## tetragonal Ac8Pd9Se12 (actinium palladium selenide) (I-42d, no. 122)
r2SCAN meta-GGA results
density: 8.77 g/cm³
energy above competing phases: 137 meV/atom
cohesive energy: 4.79 eV/atom

## chalcopyrite BeP2Si
r²SCAN+rVV10 results
volume: 17 Å³/atom

## Al2VO4 (Imma), (121) surface
r2SCAN meta-GGA results
remark: may be polar
surface energy: 1.7 J/m2

## Ti16O31 (Imm2)
r2SCAN meta-GGA results
volume: 12 Å³/atom

## triclinic MoO48SnSr23W7 (P-1, no. 2)
r²SCANh results
formation energy: -2.9 eV/atom

## BaMg2Bi2 (R-3m)
HSE06+D3 results
density: 6.19 g/cm³
energy above competing phases: 260 meV/atom
experiment: BaMg2Bi2 (Al2CaSi2 type, P-3m1): density 5.95 g/cm³ (X-ray density)

## tetragonal Bi12Cu6O14Se6Y (P4mm, no. 99)
r²SCAN+rVV10 results
calculated band gap: 0.0 eV

## rhombohedral BO3Tl (R-3c, no. 167)
r²SCAN+rVV10 results
density: 7.66 g/cm³
energy above competing phases: -42 meV/atom
cohesive energy: 5.20 eV/atom

## trigonal CaAu2Te2 (calcium gold telluride) (P-3m1, no. 164)
r²SCAN+rVV10 results
formation energy: -0.7 eV/atom

## tetragonal O5SiTi2 (I4_1/amd, no. 141)
r²SCAN+U results
volume: 12 Å³/atom

## GdO (P3m1)
r²SCAN+rVV10 results
bulk modulus: 98 GPa

## trigonal Zr-Ni-Pd compound Zr2Ni3Pd3 (P3m1, no. 156)
r2SCAN meta-GGA results
magnetic moment: 0.0 μB/atom

## monoclinic AlBeGaLi2S5 (C2, no. 5)
HSE06 hybrid DFT results
calculated band gap: 4.4 eV

## monoclinic Pr-Ir-Ag compound Pr2IrAg (P2_1/m, no. 11)
r2SCAN meta-GGA results
shear modulus: 20 GPa
Young's modulus: 54 GPa

## ScIn2F7 (Cm)
r2SCAN meta-GGA results
density: 4.64 g/cm³
energy above competing phases: 13 meV/atom
cohesive energy: 4.69 eV/atom

## CaSnO3 (Pnma)
a hybrid's calculation of manganese's light (HSE06 ΔSCF on r²SCAN+U's structure, scaled to measurement) results
energy of Mn²⁺'s emission: 2.04 eV

## BaLa2O4 (P1)
HSEsol results
calculated band gap: 4.5 eV

## cubic Eu2RuH6 (europium ruthenium hydride) (Fm-3m, no. 225), (331) facet
r²SCAN+rVV10 results
surface energy: 0.9 J/m2

## SrRu2Al2B (P4/mmm)
r2SCAN meta-GGA results
formation energy: -0.5 eV/atom

## trigonal Cd3Se2Te (P3m1, no. 156), (01-18) facet
r²SCAN+rVV10 results
surface energy: 0.4 J/m2

## HfPd6SnH (P4mm), no spin
r2SCAN meta-GGA results
density: 11.96 g/cm³
cohesive energy: 4.65 eV/atom
states at Fermi level: 0.321 per eV per atom

## orthorhombic Cu2WO4 (copper tungsten oxide) (Cmc2_1, no. 36)
r²SCAN+U results
bulk modulus: 94 GPa

## monoclinic NiRuSbTe3 (P2_1, no. 4), (100) facet
r2SCAN meta-GGA results
surface energy: 0.6 J/m2

## hexagonal C3GeTa4 (P6_3/mmc, no. 194), (0001) facet
r2SCAN meta-GGA results
work function: 5.2 eV